{"compound": "TiHfLaLiO6", "space_group": "F-43m", "system": "at 2.5 GPa", "method": "DFT-HSE06", "computed bandgap energy [eV]": 3.9}
{"compound": "wurtzite aluminum antimonide", "space_group": "P63mc", "system": "-0.75% biaxial strain in the (10-10) plane", "method": "DFT-PBEsol", "computed bandgap energy [eV]": 0.9, "experiment": "unstrained AlSb (zincblende, F-43m): band gap 1.6 eV (0 K)"}
{"compound": "Al3In2Y3N8", "space_group": "Cm", "method": "DFT-PBEsol", "computed bandgap energy [eV]": 1.2}
{"compound": "lead dihydride", "space_group": "Fm-3m", "method": "SCAN", "computed bandgap energy [eV]": 0.0}
{"compound": "SnTiO4", "space_group": "R-3m", "method": "BLYP", "computed bandgap energy [eV]": 1.6}
{"compound": "ZrHfGe2O8", "space_group": "I-4", "method": "HSE06@PBE", "computed bandgap energy [eV]": 6.1}
{"compound": "ScMg2PO2", "space_group": "I4/mmm", "system": "at 16 GPa", "method": "DFT-PBEsol", "computed bandgap energy [eV]": 0.0}
{"compound": "In3GaO6", "space_group": "R3", "system": "+3.6% shear strain between [0001] and [11-20]", "method": "HSE06@PBE", "computed bandgap energy [eV]": 2.6}
{"compound": "SnPbSSe", "space_group": "Amm2", "method": "PBE0@PBE", "computed bandgap energy [eV]": 1.7}
{"compound": "PtTaS4", "space_group": "P2/m", "system": "at 1.5 GPa", "method": "DFT-r2SCAN", "computed bandgap energy [eV]": 0.0}
{"compound": "cubic strontium titanate", "space_group": "Pm-3m", "system": "-1.5% uniaxial strain along [111]", "method": "GW (G0W0@PBE)", "computed bandgap energy [eV]": 3.2, "experiment": "unstrained SrTiO3 (Pm-3m): band gap 3.2 eV (bulk)"}
{"compound": "4H-silicon carbide", "system": "+1% biaxial strain in the (11-20) plane", "method": "GW (G0W0@PBE)", "computed bandgap energy [eV]": 2.9, "experiment": "unstrained SiC (4H, P63mc): band gap 3.26 eV (300 K)"}
{"compound": "Zn3MgO4", "space_group": "Pm", "system": "at 4 GPa", "method": "HSE06@PBE", "computed bandgap energy [eV]": 3.1, "experiment": "Mg0.25Zn0.75O (alloy, wurtzite, P63mc): band gap 3.8 eV (film, 300 K, optical absorption)"}
{"compound": "scandium tantalate", "space_group": "P-4m2", "method": "GW (G0W0@PBE)", "computed bandgap energy [eV]": 4.0}
{"compound": "AuCa2As", "space_group": "Fm-3m", "system": "-3% biaxial strain in the (110) plane", "method": "PBE+D3(BJ)+SOC", "computed bandgap energy [eV]": 0.0}
{"compound": "Al2CS", "space_group": "P3m1", "method": "GW (G0W0@PBE)", "computed bandgap energy [eV]": 2.5}
{"compound": "PbFCl-type CaFCl", "system": "+3.6% biaxial strain in the (100) plane, other dimensions held", "method": "AM05", "computed bandgap energy [eV]": 5.8}
{"compound": "Na3CuI4", "space_group": "R-3m", "system": "at 0.5 GPa", "method": "HSEsol", "computed bandgap energy [eV]": 3.3}
{"compound": "Al3B5N8", "space_group": "Pmm2", "system": "at 1 GPa", "method": "LAK", "computed bandgap energy [eV]": 3.6}
{"compound": "B2NAs", "space_group": "P-4m2", "system": "+0.5% biaxial strain in the (110) plane", "method": "DFT-HSE06", "computed bandgap energy [eV]": 0.9}
{"compound": "β-SnSe", "space_group": "Cmcm", "system": "-0.8% uniaxial strain along [001]", "method": "rev-vdW-DF2", "remark": "doubtful: the k-points may have missed a band edge, or a crossing of bands", "computed bandgap energy [eV]": 0.4, "experiment": "unstrained SnSe (orthorhombic Pnma layered): band gap 0.83 eV (295 K, near-infrared absorption spectroscopy)"}
{"compound": "titanium orthosilicate", "space_group": "Cmmm", "system": "+4.5% uniaxial strain along [001], other dimensions held", "method": "DFT-PBEsol", "computed bandgap energy [eV]": 1.0}
{"compound": "Sn4Ge9Si3", "space_group": "Cm", "system": "-2% biaxial strain in the (100) plane", "method": "DFT-PBE", "computed bandgap energy [eV]": 0.0}
{"compound": "zinc sulfide", "space_group": "P63mc", "system": "+3.38% shear strain between [1-100] and [0001]", "method": "mBJ", "computed bandgap energy [eV]": 3.6, "experiment": "unstrained ZnS (phase not stated): band gap 3.66 eV (300 K, direct)"}
{"compound": "Co4Ge7Si", "space_group": "C2", "system": "+0.75% uniaxial strain along [100]", "method": "DFT-PBE", "computed bandgap energy [eV]": 0.0}
{"compound": "Al2GaP3", "space_group": "Cm", "system": "+1.5% uniaxial strain along [001]", "method": "PBE0@PBE", "computed bandgap energy [eV]": 3.0}
{"compound": "FeLiS2O8", "space_group": "C2/m", "method": "PBEsol0", "computed bandgap energy [eV]": 3.8}
{"compound": "In3PSb2", "space_group": "I-4m2", "system": "+1.5% biaxial strain in the (001) plane", "method": "B3LYP", "computed bandgap energy [eV]": 0.5}
{"compound": "Al6Ti2Ta", "space_group": "C222", "system": "at 5 GPa", "method": "LAK", "computed bandgap energy [eV]": 0.0}
{"compound": "ZnCaO2", "space_group": "P-6m2", "method": "MS2", "computed bandgap energy [eV]": 0.8}
{"compound": "sodium hexafluoroyttrate", "space_group": "Fm-3m", "method": "DFT-HSE06", "computed bandgap energy [eV]": 7.3}
{"compound": "thallium", "space_group": "Fm-3m", "system": "+1.5% shear strain between [001] and [110]", "method": "rSCAN", "computed bandgap energy [eV]": 0.0, "experiment": "unstrained Tl (P63/mmc): band gap 0 eV (a metal, no gap)"}